Computed values

Within HSE06@PBE, an isolated sheet of silver niobium chloride AgNbCl6 is found to have a conduction band minimum below the vacuum level of 4.7 eV.

Within PBE, the bismuth iron aluminum oxide BiFe2AlO6 (space group R3, rhombohedral) is found to have a net spin moment of 0.0 Bohr magnetons per atom.

CdBi2Sb2Te7 (space group P3m1, trigonal) was studied in rev-vdW-DF2, where its density ρ equals 7.051 g/cc, its average distance from each atom to its closest neighbor equals 3.062 Å, its lattice constant a equals 4.381 Å, its c-axis length equals 23.62 Å and its mean bond length between the Cd site and its 6 nearest neighbours equals 3.035 Å.

Within PBE, CaGaGeH (space group P3m1, trigonal) is found to have a minimum optical phonon frequency ω_min at the Γ point (imaginary modes negative) of 135.0 cm-1.

hexagonal InGaO3 (space group P63/mmc) (+2% biaxial strain in the (0001) plane) was studied in PBEsol, where its hole eff. mass (directional harmonic avg.) equals 1.508 m0, its strain energy equals 7.710 meV atom⁻¹ and its average in-plane stress (tensile positive) equals 5.330 GPa.

Within GFN1-xTB (tight binding), the gallium aluminum arsenide Ga4AlAs5 (space group Imm2, orthorhombic) ([100] axis strained uniaxially by -0.75%) is found to have an average volume per atom of 23 Å³/atom.

Within PET-OMAD-S (machine-learned potential), the yttrium tantalum sulfide YTaS2 (space group R-3m, rhombohedral) is found to have an elastic modulus C11 of 141.2 GPa, an elastic modulus C12 of 136.7 GPa, an elastic modulus C13 of 110.5 GPa, an elastic modulus C33 of 162.9 GPa and an elastic modulus C44 of 90.87 GPa.

Within r2SCAN+D3(BJ), Zn3S2Te (space group I-4m2, tetragonal) is found to have a minimum optical phonon frequency ω_min at the Γ point (imaginary modes negative) of 62.44 cm-1.

Within PBEsol, the indium gallium aluminum oxide In2GaAlO6 (space group Cm, monoclinic) (biaxially strained by -1.2% in the (100) plane) is found to have a strain energy of 2.266 meV atom⁻¹ and an average in-plane stress (tensile positive) of -2.421 GPa.

Within PBE, intermetallic Ag3Co3Sn2 (space group R3m, rhombohedral) (opposite spins on successive (10-10) layers) is found to have an average volume per atom of 16 Å³/atom.

Within MACE-MPA-0 (machine-learned potential), intermetallic CoAg3 (space group P-6m2, hexagonal) (+2% (0001) biaxial strain, out-of-plane dimension fixed) is found to have a strain energy of 9.427 meV atom⁻¹ and an average in-plane stress (tensile positive) of 4.299 GPa.

intermetallic WMo (space group R-3m, rhombohedral) was studied in optB88-vdW (remark: doubtful: it includes the strain energy of another functional's geometry), where its energy per atom referenced to the Cmm2 structure equals 377.6 meV atom⁻¹.

Within GW (G₀W₀@PBE), Mg2AsBr (space group R3m, rhombohedral) is found to have a computed lowest direct band-gap energy E_dir of 0.988 eV.

TiMo2CrB4 (space group Amm2) (+2% biaxial strain in the (100) plane) was studied in PBE, where its distance from molybdenum to the furthest atom in its first coordination sphere equals 2.473 Å and its strain perpendicular to the (100) plane equals -0.966 %.

Within PBE, TaSiCSn (space group Pmm2) is found to have a ΔEf of 0.5 eV per atom.

Within r²SCAN, the lithium cadmium hydride LiCdH2 (space group P4/mmm, tetragonal) (at a pressure of 5 GPa) is found to have a relative volume variation of -9.010 %.

AlIn3PAs3 (space group Amm2, orthorhombic) was studied in vdW-DF-cx (remark: doubtful: it includes the strain energy of another functional's geometry), where its ΔEf equals -0.3 eV per atom.

Within PET-OMAD-S (machine-learned potential), fluorite-type AuAl2 ([111] axis strained uniaxially by -1%) (remark: without LO-TO splitting) is found to have an ω_max(Γ) of 263 cm-1.

Within PBEsol, the scandium aluminum nitride ScAlN2 (space group P3m1, trigonal) is found to have a G_VRH of 64.14 GPa, an E_Hill of 170.6 GPa, an elastic modulus C11 of 270.6 GPa, an elastic modulus C12 of 119.3 GPa and an elastic modulus C13 of 131.9 GPa.

Within LDA, Ge3Si3N8 (space group Cc, monoclinic) (biaxially strained by +1.2% in the (001) plane) (remark: doubtful) is found to have a hole eff. mass (directional harmonic avg.) of 1.329 m0.

Within PBE, intermetallic Fe3CoNi8 (space group P2/m, monoclinic) (biaxially strained by -1.5% in the (010) plane) is found to have a density of states within about 0.4 eV of the Fermi energy of 0.743 states/eV per atom, a spin polarisation near the Fermi level of -52.85 % and a max. atomic spin moment ms of 2.832 μB.

Au3Zn3As2 (space group Pmm2) was studied in PBEsol, where its density ρ equals 10.91 g/cc, its average distance from each atom to its closest neighbor equals 2.597 Å, its lattice constant a equals 5.233 Å, its b lattice parameter equals 6.800 Å, its c-axis length equals 4.005 Å and its mean bond length between the Au site and its 12 nearest neighbours equals 3.056 Å.

Within LDA, SnGeSeTe (space group R3m) is found to have an elastic modulus C44 of 38.98 GPa, a Poisson's ratio (Voigt–Reuss–Hill average) of 0.230, a polycrystalline longitudinal sound velocity of 3.672 km s⁻¹, a transverse sound velocity vt of the polycrystalline aggregate of 2.175 km s⁻¹ and a Debye temperature from elastic wave velocities of 242.3 K.

rutile TiO2 (space group P42/mnm) (+1.5% biaxial strain in the (100) plane, other dimensions held) was studied in HSE06, where its computed bandgap equals 3.3 eV. Experiment gives unstrained TiO2 (rutile, P42/mnm) a band gap of 3.1 eV (nominal reported gap).

Ba2ZrPbO6 (space group Fm-3m) was studied in optB88-vdW (remark: doubtful), where its hole eff. mass (directional harmonic avg.) equals 1.290 m0.

Ca3AsBiO7 (space group I4mm, tetragonal) was studied in PBE+D3(BJ), where its density of states within about 0.4 eV of the Fermi energy equals 0.118 states/eV per atom.

the titanium zirconium nitride Ti3ZrN4 (space group C2/m, monoclinic) was studied in PBEsol, where its computed bandgap equals 0.0 eV.

Within PET-OMat-S (machine-learned potential), the magnesium cadmium tin phosphide MgCdSn2P4 (space group I-4, tetragonal) (remark: without LO-TO splitting) is found to have an ω_max(Γ) of 349 cm-1.

Within PBE, the indium copper oxide InCuO (space group Aem2, orthorhombic) ([100] axis strained uniaxially by -2%) is found to have a distance from indium to the furthest atom in its first coordination sphere of 2.577 Å and an avg. transverse strain εT of 0.996 %.

the cadmium zinc selenide Cd3ZnSe4 (space group Pm, monoclinic) was studied in PBEsol (remark: doubtful), where its average ε∞ equals 8.714 and its mean long-wavelength refractive index equals 2.952.

Within PBE, wurtzite ZnS (space group P63mc) is found to have a hole eff. mass (directional harmonic avg.) of 0.445 m0. In the lab, ZnS (P63mc) shows a hole mass of 1.4 m_e (along c, top).

Within PBE+U, the strontium calcium titanium oxide SrCaTi2O6 (space group Cmmm, orthorhombic) (in the SrCaZr2O6 lattice) is found to have a hole eff. mass (directional harmonic avg.) of 1.247 m0.